DFT results

hexagonal barium titanium sulfide (P6_3/mmc), +1% [1-100] uniaxial strain
functional: DFT-PBE
lattice constant a: 6.853 Å
c-axis length: 5.840 Å
theoretical density: 3.962 g/cm^3
nearest-neighbor distance averaged over all atoms: 2.627 Å
minimum first-shell distance around S: 2.435 Å
longest S–neighbour distance in the first coordination sphere: 2.440 Å
observed: unstrained BaTiS3 (P63/mmc): a = 6.756, c = 5.798 Å (diffraction)

TaRuO4 (Pmmm)
functional: DFT-r2SCAN
lattice constant a: 3.109 Å
cell length b: 6.568 Å
c-axis length: 6.611 Å
theoretical density: 8.512 g/cm^3
nearest-neighbor distance averaged over all atoms: 1.979 Å

Sn2TiTaO6 (Pmm2)
functional: revTPSS
remark: doubtful: it includes the strain energy of another functional's geometry
formation energy per atom: -2.17 eV atom⁻¹

Hf2AlTiC4 (Pmmm), +1% strain along [100], no Poisson relaxation
functional: PET-OMAD-S (machine-learned potential)
energy relative to the unstrained structure: 1.452 meV/atom
uniaxial stress σ (positive in tension): 4.133 GPa

Si3CGe2 (P3m1)
functional: GFN1-xTB (tight binding)
theoretical E_g: 0.00 eV

CuIn4 (Ccce)
functional: DFT (LDA)
remark: doubtful: it includes the strain energy of another functional's geometry
formation energy per atom: 0.04 eV atom⁻¹

CdHgTe2 (P-4m2)
functional: SevenNet-0+D3(BJ) (machine-learned potential)
frequency of the lowest Γ-point optical mode (negative values denote imaginary frequencies): 19.24 1/cm

Mg3ZnS4 (C2/m), under biaxial strain of +2.4% in the (010) plane
functional: DFT-r2SCAN
mean atomic volume: 17.8 Å^3/atom

Sr2ScBiO6 (P4/mmm), lattice parameters set to Sr2ScNbO6 values
functional: DFT-HSE06
remark: doubtful: the step to a band edge, which was taken from another method's bands, may not hold here
theoretical minimum direct band gap: 1.076 eV

Al2NiCu (Fm-3m)
functional: MACE-MPA-0 (machine-learned potential)
frequency of the lowest Γ-point optical mode (negative values denote imaginary frequencies): 129.8 1/cm

NaMgF3 (Pnma), +3% uniaxial strain along [100]
functional: DFT-PBEsol
remark: doubtful
hole conductivity effective mass (directional harmonic mean): 6.817 m₀

EuPbS2 (R-3m)
functional: DFT-r2SCAN
maximum atom-resolved spin moment: 6.531 μB

FePtPd2 (Fm-3m), under 4 GPa pressure
functional: WC
magnetization M: 0.95 μ_B/atom

Ge8SSe7 (Pm)
functional: DFT (LDA)
theoretical minimum direct band gap: 0.631 eV

SrSe (Fm-3m), on the lattice of SrTe
functional: DFT (LDA)
theoretical E_g: 2.14 eV
observed: unstrained SrSe (NaCl type, Fm-3m): optical gap = 3.73 eV (300 K, absorption edge)

LaAgOS (lanthanum silver oxysulfide) (P3m1), under biaxial strain of +0.8% in the (0001) plane
functional: DFT-PBE
out-of-plane strain ε_⊥ for the (0001) orientation: -0.260 %

In3O4Cl (P4/mmm)
functional: DFT-PBE
mean atomic volume: 16.4 Å^3/atom

Cd5S2Se2Te (I-4m2), under biaxial strain of +1.5% in the (100) plane
functional: DFT-PBE
theoretical minimum direct band gap: 0.382 eV

MoP (molybdenum phosphide) (I4_1md), lattice parameters set to TaP values
functional: DFT-r2SCAN
DOS near E_F (about ±0.2 eV): 0.620 states/eV per atom
average band velocity magnitude at E_F: 3.907 10⁵ m/s

HfSi5N8 (Pm), +3.6% biaxial strain in the (001) plane
functional: HSE06@PBE
theoretical minimum direct band gap: 4.507 eV

SnC (tin carbide) (P-6m2)
functional: MACE-MPA-0 (machine-learned potential)
formation energy per atom: 1.54 eV atom⁻¹

W2SSe3 (P3m1)
functional: GW (G0W0 from PBE)
remark: doubtful
theoretical E_g: 1.52 eV

Al2PSb (P-4m2), +1.2% uniaxial strain along [100]
functional: PET-OMat-S (machine-learned potential)
mean atomic volume: 25.3 Å^3/atom

ZrSe2 (zirconium diselenide), 2D sheet
functional: LAK
theoretical minimum direct band gap: 1.607 eV